Compound & Symmetry & System & Theory & Remark & Result & measured \\
\hline
Pt3ScTi3Y2 & Amm2 & - & rVV10+SOC & - & N(E) within ~0.4 eV of EF 1.104 states/eV per atom; E_mix (ref. ScTiPt and YTiPt, both P-62m) 1.842 meV atom⁻¹ & - \\
tetragonal perovskite SnTiO3 & P4mm & - & rVV10 & - & computed largest eigenvalue gap in the neighborhood of the Fermi level 1.191 eV; computed E_gap (HOMO-LUMO) 1.191 eV & SnTiO3 (R-3): band gap 1.82 eV (powder, diffuse reflectance) \\
CaSe2O5 & C2/c & (001) surface, 8.0 Å film & BEEF-vdW & - & CBM depth below vacuum 2.80 eV & - \\
AsLi2S4Tl & I-42m & - & HSE06 hybrid DFT & - & computed bandgap 2.38 eV & - \\
Pd6Ga6AlCd2 & R-3 & - & MACE-MPA-0 (machine-learned potential) & - & modulus of rigidity (Hill average) 27.53 GPa; Young's modulus (Voigt–Reuss–Hill average) 75.12 GPa; highest zone-center phonon frequency of the computed cell 278.5 1/cm; E_mix (ref. Pd2Ga2Al and Pd2Ga2Cd, both P-3m1) -3.364 meV atom⁻¹; ν_VRH 0.365; longitudinal sound speed in the polycrystalline material 3.973 km s⁻¹ & - \\
VPt2S6 & P-3m1 & Sb substituting for V, 1 in 4 & r2SCAN meta-GGA & - & N(E) within ~0.4 eV of EF 0.260 states/eV per atom; DOS spin polarization near EF 49.14 %; total spin moment per cell 3.929 μB; largest local spin magnetic moment μ_spin 1.380 μB & - \\
Zr3Ti3Au2 & Pmm2 & neutral Zr vacancy (site 2 of 2), 32-atom cell & vdW-DF3-opt2 & - & N(E) within ~0.4 eV of EF 1.160 states/eV per atom & - \\
Cu11LiPt4 & Amm2 & near configuration & DFT (PBEsol) & - & N(E) within ~0.4 eV of EF 0.454 states/eV per atom; binding energy Eb of the defect pair (negative for attraction) 0.054 eV & - \\
Mg4MnSTe4(100) slab & I-4 & slab thickness = 4.9 Å & DFT (PBEsol) & - & average distance from each atom to its closest neighbor 2.595 Å; z_max − z_min of the slab's atomic positions 3.773 Å; minimum interatomic distance 2.450 Å & - \\
AgCaS3Y & C2/m & Te incorporated on the S sublattice (TeS) (next to 4 Ag and 2 Y), 1 of 18 replaced & DFT-LDA & doubtful: it includes the strain energy of another functional's geometry & substitutional energy 1.50 eV & - \\
SnVW(101) slab & I4/mmm & slab thickness = 9.4 Å & HISS & - & computed bandgap 0.00 eV & - \\
Cu3SbSe4 & I-42m & Pb substituting for Cu (site 2 of 2), 16.7% Pb & MS-B86bl & - & N(E) within ~0.4 eV of EF 0.525 states/eV per atom & - \\
CrRh20V3 & Fmm2 & - & HSE06 hybrid DFT & - & mean atomic volume 13.2 Å^3/atom & - \\
Nb5Se4 & I4/m & Y incorporated on the Nb sublattice (YNb) (7-fold site), 1 of 15 replaced & r2SCAN meta-GGA & - & substitutional energy -1.17 eV & - \\
Pt2Rh & I4/mmm & neutral Pt vacancy (VPt), 27-atom host supercell, Pt-rich regime & r2SCAN meta-GGA & - & ΔEf 0.94 eV & - \\
FeGeTa(11-20) slab & P63mc & slab thickness = 4.1 Å & HSE06 hybrid DFT & - & E_vac − EF 4.21 eV & - \\